Calculated properties

r2SCAN shifted to the HSE06 gap run on AgBiSeF2 (Cmcm) finished: refractive index at 589 nm (along a) = 2.53, refractive index at 589 nm (along b) = 2.56, refractive index at 589 nm (along c) = 2.23
r2SCAN run on hexagonal Zr2Co3Cu (No. 194) finished: volume = 14.3 Å³ per atom
r2SCAN run on K3Na(SeO4)2 (C2/c) finished: volume = 15.8 Å³ per atom [expt.: volume 15.99 Å³/atom (diffraction)]
r2SCAN+rVV10 run on orthorhombic ordered CdI1.5Br0.5 (No. 25) finished: theoretical band gap = 2.42 eV
r2SCAN run on hexagonal Ta2GeB (No. 194) finished: electrons per atom (filled shells, Ta 5d) = 4.0, band centre from the Fermi level (filled shells, Ta 5d) = -3.08 eV, electrons per atom (filled shells, Ge 4s) = 1.4, band centre from the Fermi level (filled shells, Ge 4s) = -9.02 eV, electrons per atom (filled shells, Ge 4p) = 2.8, band centre from the Fermi level (filled shells, Ge 4p) = -3.29 eV
r2SCAN+rVV10 shifted to the HSE06 gap run on cubic Fr2KHoCl6 (No. 225) (remark: 4f levels left out) finished: refractive index at long wavelengths = 1.66, electronic permittivity = 2.77, refractive index at 589 nm = 1.69, Abbe number = 45, onset of direct absorption at 1 per μm = 6.60 eV, theoretical onset above band gap = 0.19 eV
r2SCAN+rVV10 run on rhombohedral NaTlCa2Br6 (No. 146) finished: electron mass (in the ab plane) = 0.94 m_e, electron mass (along c) = 0.76 m_e
r2SCAN run on hexagonal Sr2AgAuP2 (No. 187) finished: absorption of a small sphere in water (400 to 700 nm) = 8.8 μm²/μm³, absorption of a small sphere in water (700 to 1350 nm) = 1.8 μm²/μm³
r2SCAN run on orthorhombic Y2GaAlGe (No. 59) finished: energy of formation = -0.70 eV per atom
r2SCAN+U run on tetragonal CuMg31O32 (No. 123) finished: net moment = 0.02 μB per atom
r2SCAN run on rhombohedral CaMg2Cu2Sn2 (No. 166) finished: interband ε2 (0.5 eV) = 4.8, interband ε2 (0.75 eV) = 2.6, interband ε2 (1 eV) = 1.6, interband ε2 (1.25 eV) = 8.4, interband ε2 (1.5 eV) = 11, interband ε2 (2 eV) = 21
r2SCAN run on tetragonal La2AgAl4Ge3 (No. 115) finished: interband ε2 (0.5 eV) = 113, interband ε2 (0.75 eV) = 64, interband ε2 (1 eV) = 48, interband ε2 (1.25 eV) = 34, interband ε2 (1.5 eV) = 30, interband ε2 (2 eV) = 21